Computed values

When Hg2 P4 Si1 Sn1 [I-42m, tetragonal] is calculated with DFT-HSE06, the theoretical electronic band gap is 0.53 eV.

We ran DFT-r2SCAN on V4Zn5 [I4/mmm] and found that its theoretical electronic band gap is 0.00 eV.

We ran DFT-HSE06 on Ag1 Bi5 Nb4 O18 [Cm, monoclinic] and found that its theoretical electronic band gap is 3.52 eV.

We ran DD-RSH-CAM with spin-orbit coupling on Mg2 O3 Zn1 [P-3m1, trigonal] and found that its theoretical electronic band gap is 6.70 eV.

When Ca4 Sb2 Te1 [I-42d, tetragonal] is calculated with DFT-r2SCAN, the theoretical electronic band gap is 1.62 eV.

When ε-Ag2V4O11 is calculated with DFT-HSE06, the theoretical electronic band gap is 1.89 eV. In the lab, Ag2V4O11 (C2/m) shows a band gap of 2.1 eV (nanostructure, UV-vis absorption).

We ran r2SCANh on O24 Pb8 Si1 Ti3 Zr4 [I4mm, tetragonal] and found that its theoretical electronic band gap is 3.30 eV.

We ran DFT-r2SCAN on N3 Ta1 Zr1 [Pnma, orthorhombic] and found that its theoretical electronic band gap is 0.16 eV.

When Mn3 O6 Te1 [R-3, rhombohedral] is calculated with r2SCANh, the theoretical electronic band gap is 2.27 eV. When it is measured, the band gap is 2.6 eV (powder, UV-vis diffuse reflectance).

When KGeON [Pca21] is calculated with DFT-HSE06, the theoretical electronic band gap is 4.47 eV.

We ran DFT-HSE06 on Cu2 Ge1 Hg1 S1 Te3 [Cm, monoclinic] and found that its theoretical electronic band gap is 0.38 eV.

When As2 Ba1 O6 [C2/c, monoclinic] is calculated with DFT-HSE06, the theoretical electronic band gap is 5.02 eV.

We ran DFT-HSE06 on B2 Ga2 O7 Sr1 [Cmcm, orthorhombic] and found that its theoretical electronic band gap is 5.98 eV.

We ran DFT-HSE06 on AlSi2P [I-42d] and found that its theoretical electronic band gap is 1.19 eV.

We ran DFT-HSE06 on ZrP2O6F2 [P-3m1] and found that its theoretical electronic band gap is 6.01 eV.

We ran r2SCAN+U on ZnGa2O4 spinel and found that its theoretical electronic band gap is 3.23 eV.

We ran DFT-HSE06 on elpasolite Cs2NaYCl6 and found that its theoretical electronic band gap is 6.51 eV.

When O12 S3 Y2 [R-3c, rhombohedral] is calculated with DD-r2SCANH with spin-orbit coupling, the theoretical electronic band gap is 10.52 eV.

When Ga16 O32 Os1 Sn7 [Cm, monoclinic] is calculated with r2SCANh, the theoretical electronic band gap is 1.57 eV.

We ran DFT-r2SCAN on Au2 C3 S3 [C2/m, monoclinic] and found that its theoretical electronic band gap is 0.00 eV.

When As4 Cd2 Ge1 Sn1 [I-4, tetragonal] is calculated with DFT-HSE06, the theoretical electronic band gap is 0.41 eV.

We ran r2SCAN+rVV10 on Al1 As1 Ga2 Te3 [Cm, monoclinic] and found that its theoretical electronic band gap is 0.47 eV.

When LiPb7Sn8Te16 [Cm] is calculated with HSEsol, the theoretical electronic band gap is 0.00 eV.

When Hg1 In2 S4 [Fd-3m, cubic] is calculated with DFT-HSE06, the theoretical electronic band gap is 1.50 eV. When Hg1 In2 S4 (Fd-3m) is measured, the band gap is 2.0 eV (spinel, 300 K, direct, optical).

We ran DFT-HSE06 on Ba3 H5 I1 [P-6m2, hexagonal] and found that its theoretical electronic band gap is 3.21 eV.

We ran DD-r2SCANH on wurtzite-derived Mg2PN3 and found that its theoretical electronic band gap is 6.16 eV. Experimentally, Mg2PN3 (Cmc21) has a band gap of 5.0 eV (powder, diffuse reflectance).

We ran DFT-r2SCAN on SrCuGe3 [Cmmm] and found that its theoretical electronic band gap is 0.00 eV.

We ran DFT-HSE06 on Sc2 Se3 [Fddd, orthorhombic] and found that its theoretical electronic band gap is 1.46 eV. Measurements on it find a band gap of 2.13 eV.

When zinc-blende BeS [F-43m] is calculated with DFT-HSE06, the theoretical electronic band gap is 4.08 eV. As measured, BeS (F-43m) has a band gap of 5.5 eV.

When Ag2 Si1 Te3 [Imm2, orthorhombic] is calculated with DFT-HSE06, the theoretical electronic band gap is 0.00 eV.

We ran vdW-DF-cx on AsSe2 [C2] and found that its theoretical electronic band gap is 0.45 eV.

We ran DFT-r2SCAN on YTiSbO6 [P312] and found that its theoretical electronic band gap is 3.38 eV.